yttrium monoaluminate (Imma, #74)
functional: r²SCAN shifted to the HSE06 gap
static refractive index n(0): 1.92
ion-clamped dielectric constant: 3.68
refractive index at a wavelength of 589 nm: 1.94
long-wavelength birefringence: 0.055
birefringence Δn at 589 nm: 0.058
νd: 57
lab value: YAlO3 (Pnma): refractive index = 1.95 (single crystal, at 370 nm, Ce-activated), size of the birefringence = 0.017 (single crystal, at 589 nm); YAlO3 (orthorhombic distorted perovskite (Pbnm), Pnma): electronic permittivity = 3.625 (single crystal, along b, 300 K, spectroscopic ellipsometry)

AgAl₂Br₈Cs (P3̄, #147)
functional: r²SCAN+rVV10 shifted to the HSE06 gap
static refractive index n(0): 1.82
ion-clamped dielectric constant: 3.30
refractive index at a wavelength of 589 nm: 1.85
long-wavelength birefringence: 0.007
birefringence Δn at 589 nm: 0.007
νd: 35

Na2TlSbCl6 (R3)
functional: r²SCAN+rVV10 shifted to the HSE06 gap
static refractive index n(0): 1.93
ion-clamped dielectric constant: 3.72
refractive index at a wavelength of 589 nm: 2.00
long-wavelength birefringence: 0.016
birefringence Δn at 589 nm: 0.019
νd: 17

H₄NO₁₂P₃Zr₂ (R3c, #161)
functional: r²SCAN shifted to the HSE06 gap
static refractive index n(0): 1.66
ion-clamped dielectric constant: 2.75
refractive index at a wavelength of 589 nm: 1.68
long-wavelength birefringence: 0.024
birefringence Δn at 589 nm: 0.025
νd: 49

nickel orthotitanate (Fd3̄m, #227)
functional: r²SCAN+U shifted to the HSE06 gap
static refractive index n(0): 2.12
ion-clamped dielectric constant: 4.49
refractive index at a wavelength of 589 nm: 2.17
νd: 28
direct absorption onset at α = 1 μm⁻¹: 4.77 eV
computed optical absorption onset relative to Eg: 0.82 eV

Ag₂F₆Hf (P6̄2m, #189)
functional: r²SCAN shifted to the HSE06 gap
static refractive index n(0): 1.70
ion-clamped dielectric constant: 2.88
refractive index at a wavelength of 589 nm: 1.71
long-wavelength birefringence: 0.004
birefringence Δn at 589 nm: 0.005
νd: 64

GeK₂MgSe₄ (I4̄2m, #121)
functional: r²SCAN+rVV10 shifted to the HSE06 gap
static refractive index n(0): 2.23
ion-clamped dielectric constant: 4.98
refractive index at a wavelength of 589 nm: 2.35
long-wavelength birefringence: 0.134
birefringence Δn at 589 nm: 0.157
νd: 14

LiOsSiTa (F4̄3m, #216)
functional: r²SCAN shifted to the HSE06 gap
static refractive index n(0): 4.15
ion-clamped dielectric constant: 17.2
refractive index at a wavelength of 589 nm: 5.29
direct absorption onset at α = 1 μm⁻¹: 2.32 eV
computed optical absorption onset relative to Eg: 1.27 eV
direct absorption onset at α = 10 μm⁻¹: 2.33 eV